First-principles data

Crystal & Symmetry & System & Theory & Remark & Theoretical energy band gap [eV] & experiment \\
\hline
ordered Mg$_{0.5}$Hg$_{0.5}$S & #160 & - & evGW@r2SCAN & - & 2.0 & - \\
barium disilicide & #186 & - & optB88-vdW & - & 0.0 & BaSi2 (orthorhombic, BaSi2 type, Pnma): band gap = 1.3 eV (300 K, indirect; one of two listed values) \\
TiScNO$_{2}$ & #24 & - & GGA-PBEsol & - & 1.3 & - \\
rutile stannic oxide & - & +1.2% biaxial strain parallel to (110) & HISS & - & 3.7 & unstrained SnO2 (P42/mnm): band gap = 3.59 eV \\
TiIrSb & F-43m & on the lattice of TiIrBi & HSE06 hybrid DFT & - & 1.7 & unstrained TiIrSb (F-43m): optical gap = 2.4 eV (diffuse reflectance) \\
ZnAu$_{2}$GeTe$_{4}$ & #82 & constrained to the Ag$_{2}$ZnGeTe$_{4}$ lattice & HISS+SOC & doubtful: so small a gap may close between the k-points & 0.0 & - \\
BiLuO$_{4}$ & #13 & - & HSE06 hybrid DFT & doubtful & 2.3 & - \\
Ti3MoRu2 & P4/mmm & on the lattice of Zr3MoRu2 & TM & - & 0.0 & - \\
Pt3Ag & P-6m2 & - & HSE06 hybrid DFT & - & 0.0 & - \\
Sn$_{3}$SiS$_{4}$Te$_{4}$ & #1 & - & DD-r2SCANH & - & 2.1 & - \\
SnCuSbTe & #160 & - & LAK & - & 0.0 & - \\
SrSb$_{2}$SnO$_{6}$ & #146 & - & HSE06 hybrid DFT & - & 4.2 & - \\
Al$_{3}$CuAuNiZr$_{3}$ & #174 & - & HSE06 hybrid DFT & - & 0.0 & - \\
argon & #194 & pressurized to 3 GPa & HSE12s & - & 11.0 & Ar (Fm-3m) at ambient pressure: band gap = 14.2 eV (exciton series limit in absorption and reflection) \\
VNO & #14 & - & B1WC & - & 1.6 & - \\
ZnZrMg & #129 & +2.4% biaxial strain parallel to (001) & HSE06 hybrid DFT & - & 0.0 & - \\
Hg$_{3}$BeS$_{4}$ & #121 & +0.5% biaxial strain parallel to (001) & evGW0@r2SCAN & - & 1.4 & - \\
SnAl$_{3}$Ru$_{4}$ & #47 & - & HSE06 hybrid DFT & - & 0.0 & - \\
Ga$_{6}$Sr$_{4}$O$_{12}$Te & #217 & - & LC-ωPBE & - & 8.2 & - \\
C$_{3}$Ge$_{2}$Si & #44 & - & GGA-PBEsol & - & 0.3 & - \\
ScBr$_{2}$Cl & #12 & - & LDA (VWN) & - & 2.9 & - \\
Ni$_{7}$Mn & #225 & - & DFT-LDA & - & 0.0 & - \\
LaAlTa2O8 & Cmmm & - & HSE06 hybrid DFT & - & 4.3 & - \\
Nb5Mo3 & P4/mmm & -2% biaxial strain in the (100) plane & WC & - & 0.0 & - \\